DFT results

CHGNet 0.3.0 (machine-learned potential) gives tetragonal O₂Ru [No. 136] (uniaxial strain ∥ [100]: +1.5%) an average volume per atom of 10.8 Å³ per atom. Experimentally, unstrained O2Ru (P42/mnm) has a volume of 10.46 Å³/atom (diffraction).